In2SbGaAlAs5 [Cm] by B3LYP -> volume 28.3 Å³/atom
BaPdZn2Ga [Imm2], at 2 gigapascals by GGA-PBEsol (remark: without LO-TO splitting) -> maximum zone-center phonon frequency (no LO-TO splitting) 201 1/cm
tantalum arsenide [I41md], uniaxial strain ∥ [001]: +0.5% by r²SCAN (remark: without LO-TO splitting) -> maximum zone-center phonon frequency (no LO-TO splitting) 257 1/cm; vs measured: unstrained TaAs (non-centrosymmetric body-centred tetragonal, I41md): highest zone-centre phonon = 260.9 cm⁻¹ (single crystal, 300 K, polarized Raman scattering)
ordered ZnTe0.5Se0.5 [Cm], (001) plane strained biaxially by +1.6% by GGA-PBEsol (remark: doubtful) -> unit-cell edge length c 10.72 Å, distance from selenium to the furthest atom in its first coordination sphere 2.640 Å
AgIn3Sb2Te2 [P-4m2], (001) plane strained biaxially by +1% by PET-OMAD-S+D3(BJ) (machine-learned potential) -> strain energy per atom 1.035 meV/atom, average in-plane stress (tensile positive) 0.473 GPa
hafnium trisulfide [P21/m], uniaxial strain ∥ [010]: +1.5% by HSE06+D3 (remark: without LO-TO splitting) -> maximum zone-center phonon frequency (no LO-TO splitting) 554 1/cm; vs measured: unstrained HfS3 (ZrSe3 type, P21/m): highest zone-centre phonon = 525 cm⁻¹ (Bu mode, S-S pair stretch, infrared transmission)
ScSeCl [P63mc] by rVV10 -> calculated energy band gap 1.89 eV
Ta2Si3C5 [P3m1] by OFR2 -> volume 11.9 Å³/atom
Ag2CuSnS4 [I-4] by GGA-PBEsol (remark: without LO-TO splitting) -> maximum zone-center phonon frequency (no LO-TO splitting) 327 1/cm
Li2HgSiS3Se [Cm] by HSE -> E_f -0.93 eV atom⁻¹
SrInAlGe2 [P3m1] by HSE (remark: doubtful: it includes the strain energy of another functional's geometry) -> E_f -0.36 eV atom⁻¹
Ta6GeSi2 [P-62m] by DFT-LDA -> volume 15.9 Å³/atom